First-principles data

Calculations on In$_{2}$ZnGeN$_{4}$ in No. 121 with r²SCANh yield a formation energy per atom of -0.2 eV per atom.
Calculations on Ca2Nb2O7 in P21 with HSE06 yield a formation energy per atom of -3.0 eV per atom. Experiment gives it a formation enthalpy of -3346 kJ/mol, or -3.153 eV/atom (298.15 K).
With r²SCAN+rVV10, we obtain for Cd$_{2}$RbCl$_{5}$ in No. 63 a formation energy per atom of -1.6 eV per atom.
With r²SCAN+rVV10, we obtain for Nd$_{2}$BaS$_{4}$ in No. 62 a formation energy per atom of -2.5 eV per atom.
With r²SCAN, we obtain for PdHoAs in No. 62 a formation energy per atom of -1.3 eV per atom.
Calculations on HfZnF$_{6}$ in No. 225 with r²SCAN+rVV10 yield a formation energy per atom of -3.5 eV per atom.
With r²SCAN+rVV10, we obtain for Nb$_{4}$Ca$_{5}$O$_{15}$ in No. 164 a formation energy per atom of -3.2 eV per atom.
With r²SCAN, we obtain for CsIn5S8 in C2/m a formation energy per atom of -0.9 eV per atom.